layered hexagonal phase of AlN with hafnium on 6.25% of the cation sites and a compensating cation-vacancy concentration of 2.08% of those sites, constrained to stay flat, +1% biaxial strain relative to the wurtzite phase's (0001) plane, one Al44Hf3N48 SQS cell | r²SCAN (remark: not checked against measurements) | lattice constant a 3.174 Å | lattice constant c 4.442 Å
rutile TiO2 with 1 Ti replaced by Al and 1 interstitial hydrogen in a supercell of 8 formula units, lowest-energy config. found, fully strained (101) epi film on MoO2, SG P1, ideal rutile a, b, c axes | r2SCAN+rVV10 (remark: not checked against measurements; for one orientation of the dopants; the film keeps a shear from its dopants' order) | lattice constant a 4.701 Å | lattice constant b 4.787 Å | lattice constant c 2.913 Å
perovskite CaTiO3:Sr,Zr (4 Sr_Ca + 4 Zr_Ti per 8 f.u.), P1, one SQS, σij = 0, pseudocubic frame with a ≤ b ≤ c | r2SCAN+rVV10 (remark: not checked against measurements) | lattice constant a 3.939 Å | lattice constant b 3.964 Å | lattice constant c 4.004 Å | volume per formula unit 62.53 Å³
polar orthorhombic ZrO2 (space group Pca2_1) with 6.25% of the cations replaced by Zn and 6.25% by W, unstressed, disorder represented by a single Zr28Zn2W2O64 quasirandom cell | HSE (remark: not checked against measurements) | lattice constant a 5.297 Å | lattice constant b 5.038 Å | lattice constant c 5.078 Å
polar orthorhombic Hf0.5Zr0.5O2 (space group Pca2_1) with 3.12% of the cations replaced by Zn and 3.12% by W, unstressed, disorder represented by a single Hf15Zr15ZnWO64 quasirandom cell | r2SCAN+rVV10 (remark: not checked against measurements) | lattice constant a 5.247 Å | lattice constant b 5.031 Å | lattice constant c 5.059 Å
VC in Fm-3m | GGA-PBEsol | lattice constant a 4.118 Å [experiment: a = 4.182 Å (293 K)]
Cd-doped wurtzite ZnS with Cd on 41.7% of cation sites, unstressed, disorder represented by a single Zn28Cd20S48 quasirandom cell | r²SCAN (remark: not checked against measurements) | lattice constant a 3.951 Å | lattice constant c 6.464 Å
Ga+Lu co-substituted rocksalt AlN (cation-site fractions: 16.7% Ga, 16.7% Lu), unstressed, disorder represented by a single Al32Ga8Lu8N48 quasirandom cell | r²SCAN (remark: not checked against measurements) | lattice constant a 4.222 Å
layered hexagonal (held flat) GaN with Mg on 8.33% of the cation sites and Hf on 8.33% of the cation sites, clamped to the wurtzite phase's (0001) plane at +2% biaxial strain, one quasi-random Ga40Mg4Hf4N48 cell | r²SCAN (remark: not checked against measurements) | lattice constant a 3.300 Å | lattice constant c 4.826 Å
perovskite KTaO3, (110) film at +2% biaxial strain, space group Cmm2, pseudocubic axes a ≤ b | GGA-PBEsol (remark: not checked against measurements) | lattice constant a 3.999 Å | lattice constant b 4.000 Å | lattice constant c 4.066 Å | volume per formula unit 65.01 Å³ | mean bond angle at the anions that join octahedra 176.0 degrees | largest deviation of a cell angle from 90° 1.9 degrees
perovskite BaZrO3 with 1 Bi and 1 Li both substituting for Ba per 8 formula units, lowest-energy config. found, stress = 0, SG P4mm, pseudocubic a ≤ b ≤ c | DFT-LDA (remark: not checked against measurements) | lattice constant a 4.136 Å | lattice constant b 4.136 Å | lattice constant c 4.141 Å | volume per formula unit 70.83 Å³ | mean bond angle at the anions that join octahedra 167.1 degrees
CaTiO3 perovskite, Ca site shared with 1 Bi and 1 K per 8 formula units, most stable configuration found, stress-free, Pm symmetry, pseudocubic setting (a ≤ b ≤ c) | DFT-LDA (remark: not checked against measurements; functionals give different space groups) | lattice constant a 3.775 Å | lattice constant b 3.812 Å | lattice constant c 3.830 Å | volume per formula unit 55.11 Å³
AlP in F-43m | RPBE | lattice constant a 5.540 Å [experiment: a = 5.467 Å]
Ga/Y co-substituted AlN in the layered hexagonal phase, kept flat, with cation-site fractions of 16.7% and 16.7%, respectively, unstressed, disorder represented by a single Al32Ga8Y8N48 quasirandom cell | GGA-PBEsol (remark: not checked against measurements) | lattice constant a 3.418 Å | lattice constant c 4.412 Å
perovskite SrHfO3 with 1 Bi and 1 Na both substituting for Sr per 8 formula units, most favorable arrangement found, cell and ions relaxed, space group P1, referred to pseudo-cubic axes a ≤ b ≤ c | GGA-PBEsol (remark: not checked against measurements; functionals give different space groups) | lattice constant a 4.055 Å | lattice constant b 4.062 Å | lattice constant c 4.066 Å | volume per formula unit 66.96 Å³ | mean bond angle at the anions that join octahedra 154.6 degrees | largest deviation of a cell angle from 90° 0.7 degrees
polar orthorhombic Hf0.5Zr0.5O2 (space group Pca2_1) with 3.12% of the cations replaced by Ba and 3.12% by W, unstressed, disorder represented by a single Hf15Zr15BaWO64 quasirandom cell | DFT-LDA (remark: not checked against measurements) | lattice constant a 5.216 Å | lattice constant b 5.023 Å | lattice constant c 5.040 Å
(B, F) co-doped anatase TiO2 (1 B_Ti + 1 F_O in 16 f.u.), most stable configuration found, fully relaxed cell, P1 symmetry, ideal anatase axes with a ≤ b | r2SCAN+rVV10 (remark: not checked against measurements) | lattice constant a 3.780 Å | lattice constant b 3.787 Å | lattice constant c 9.450 Å | volume per formula unit 33.81 Å³ | largest deviation of a cell angle from 90° 0.9 degrees
anatase TiO2 supercell of 16 formula units with 1 Er and 1 Ta substituting for Ti, most stable configuration found, fully relaxed cell, P1 symmetry, ideal anatase axes with a ≤ b | DFT-LDA (remark: not checked against measurements) | lattice constant a 3.769 Å | lattice constant b 3.773 Å | lattice constant c 9.643 Å | volume per formula unit 34.28 Å³ | largest deviation of a cell angle from 90° 0.1 degrees
RP-phase Ba5Ti4O13, stress-free, space group Fmm2, the ideal Ruddlesden-Popper cell's axes a ≤ b | r2SCAN+rVV10 | lattice constant a 4.017 Å | lattice constant b 4.017 Å | lattice constant c 37.038 Å | volume per formula unit 298.90 Å³
ZrO2:Ho (Pca2₁, 6.25% cation-site substitution, 1.56% of O sites vacant for charge balance), unstressed, disorder represented by a single Zr30Ho2O63 quasirandom cell | GGA-PBEsol (remark: not checked against measurements) | lattice constant a 5.267 Å | lattice constant b 5.066 Å | lattice constant c 5.099 Å
ZnO in the flat-layer P6_3/mmc-type hexagonal structure (planarity imposed), 25% of cation sites occupied by Be, -3% biaxial strain relative to the wurtzite phase's (0001) plane, one Zn36Be12O48 SQS cell | GGA-PBEsol (remark: not checked against measurements) | lattice constant a 2.999 Å | lattice constant c 5.748 Å
Be/Sn co-substituted AlN in the layered hexagonal phase, kept flat, with cation-site fractions of 8.33% and 8.33%, respectively, unstressed, disorder represented by a single Al40Be4Sn4N48 quasirandom cell | DFT-LDA (remark: not checked against measurements) | lattice constant a 3.271 Å | lattice constant c 4.237 Å
ZnO in the flat-layer P6_3/mmc-type hexagonal structure (planarity imposed), 8.33% of cation sites occupied by Be, 0% biaxial strain relative to the wurtzite phase's (0001) plane, one Zn44Be4O48 SQS cell | GGA-PBEsol (remark: not checked against measurements) | lattice constant a 3.182 Å | lattice constant c 4.992 Å
Mg/Ti co-substituted AlN in the layered hexagonal phase, kept flat, with cation-site fractions of 8.33% and 8.33%, respectively, +3% biaxial strain relative to the wurtzite phase's (0001) plane, one Al40Mg4Ti4N48 SQS cell | DFT-LDA (remark: not checked against measurements) | lattice constant a 3.225 Å | lattice constant c 4.226 Å
perovskite BaZrO3 with 1 substitutional Mg_Zr and 1 V_O in 8 formula units, lowest-energy config. found, stress = 0, SG P4mm, pseudocubic a ≤ b ≤ c | r2SCAN+rVV10 (remark: not checked against measurements; its symmetry isn't settled) | lattice constant a 4.175 Å | lattice constant b 4.175 Å | lattice constant c 4.194 Å | volume per formula unit 73.11 Å³ | mean bond angle at the anions that join octahedra 175.4 degrees